Calculated properties

1. Ni9Cd3CN2 [P-3m1]: HSE06 (remark: doubtful: it includes the strain energy of another functional's geometry) heat of formation -0.06 eV/atom
2. β-UCdO4, +0.8% uniaxial strain along [001]: r2SCAN length of lattice vector a 6.856 Å, unit-cell parameter b 7.027 Å, lattice parameter c 3.555 Å, mass density 8.038 g/cm3, nearest-neighbor distance averaged over all atoms 2.072 Å, minimum first-shell distance around U 1.940 Å; vs measured: UCdO4 (Cmmm): a = 6.849 Å (X-ray powder diffraction, on the paper's own axes)
3. C2N2O6S2 [C2/c], at 3 GPa: r2SCAN+D3(BJ) distance from N to its farthest first-shell neighbor 1.278 Å, ΔV/V_0 -12.08 %
4. Li3Y3Pd2PtSi3 [Imm2]: PBEsol mean atomic volume 16.2 Å3/atom
5. V7Co [Pm-3]: mBEEF theoretical energy gap 0.00 eV
6. Pt3Zn4 [R-3m]: HSE06 heat of formation -0.58 eV/atom
7. Fe5B2Si [I4/mcm], at 12 GPa: PBEsol mean atomic volume 9.0 Å3/atom
8. Ga3Al2N4P [R3m], at 9 GPa: vdW-DF2 electronic density of states near the Fermi level (within about 0.2 eV) 0.064 states/eV per atom
9. Co3Cu2Pd2Ni [P-4m2]: EAM (force field) lowest zone-center optical phonon frequency (negative if imaginary) 109.0 cm^-1
10. MnCo2Al3 [P4/mmm]: HSEsol (remark: doubtful) mean atomic volume 12.7 Å3/atom
11. Ti2PtSe6 [C2/m], at 4.5 GPa: r2SCAN+D3(BJ) distance from Se to its farthest first-shell neighbor 2.531 Å, ΔV/V_0 -9.391 %
12. CaB2O4 [Cccm]: PBEsol bulk modulus K 114 GPa